Simulation summary

| compound | space group | system | theory | remark | atomic volume [A^3/atom] | lab value |
|---|---|---|---|---|---|---|
| ordered Ga₀.₇₅Al₀.₂₅P₀.₅As₀.₅ | Pm | - | PET-OMAD-S+D3(BJ) (machine-learned potential) | - | 20.8 | - |
| Li₂AgHF₂ | P3̄m1 | - | WC | - | 10.2 | - |
| IrCoNi6Si8 | Pm | - | GFN1-xTB (tight binding) | doubtful: it relaxed to a cell whose proportions differ from the given one's by over 8% | 13.8 | - |
| B20 cobalt monogermanide | P2₁3 | at 15 GPa | DFT-PBE | - | 11.5 | - |
| CsLaSi₄ | Pmmm | - | PET-OMat-S (machine-learned potential) | - | 28.5 | - |
| 4H-SiC | P63mc | started as P63mc (form 1) | GFN1-xTB (tight binding) | - | 11.3 | SiC (51-layer polytype, R3m): volume 10.34 Å³/atom (diffraction) |
| TlGaBi₂ | P4/mmm | - | DFT-PBEsol | - | 27.4 | - |
| ordered Ge₀.₅Sn₀.₅S₀.₅Te₀.₅ | P4/mmm | at 2 GPa | PET-MAD-S 1.6 (machine-learned potential) | - | 25.6 | - |
| MnFe₂Ni₂ | I4mm | -1% uniaxial strain along [001] | MEAM (force field) | - | 11.6 | - |
| W₂Re | Fmmm | +1% biaxial strain in the (001) plane | EAM (force field) | - | 15.1 | - |
| GeBi₂Te₄ | R3̄m | - | rVV10 | - | 33.9 | volume 29.61 Å³/atom (diffraction) |
| monoclinic hafnium oxide | - | - | DFT (LDA) | - | 11.0 | volume 11.53 Å³/atom (diffraction) |
| Pd3HgC | Pm-3m | - | DFT-PBE | - | 14.8 | - |
| Sc₅AlN₆ | P6̄m2 | - | DFT-PBEsol | - | 12.6 | - |
| W₃Al | Pm3̄n | - | DFT-PBEsol | - | 15.2 | - |
| ordered Sn₀.₂₅Si₀.₇₅O₂ | Pmmm | - | MACE-MPA-0 (machine-learned potential) | - | 9.2 | - |
| TiTaRu₂ | P4/mmm | - | DFT (r2SCAN) | - | 15.1 | - |
| cubic Sc2O3 | Ia-3 | - | rigid-ion Morse (force field) | - | 12.0 | volume 11.92 Å³/atom (diffraction) |
| WTeMoO₉ | P2/m | - | PET-OMat-S (machine-learned potential) | - | 15.2 | - |
| HfSnP₂I₂ | Pm | -1% biaxial strain in the (100) plane | optB88-vdW | - | 30.4 | - |
| FePt₃Ni₂ | P2/m | +0.8% biaxial strain in the (001) plane | PET-OMat-S (machine-learned potential) | - | 13.5 | - |
| Bi₂Se₂Te | I4̄m2 | - | RPBE | - | 38.4 | Bi2Se2Te (R-3m): volume 29.43 Å³/atom (diffraction) |
| Ga₆AsN₅ | P31m | +1.2% biaxial strain in the (0001) plane | GFN1-xTB (tight binding) | - | 14.6 | - |
| CdGa2S4 | Fd-3m | - | MACE-MPA-0+D3(BJ) (machine-learned potential) | - | 19.8 | CdGa2S4 (I-4): volume 22.37 Å³/atom (diffraction) |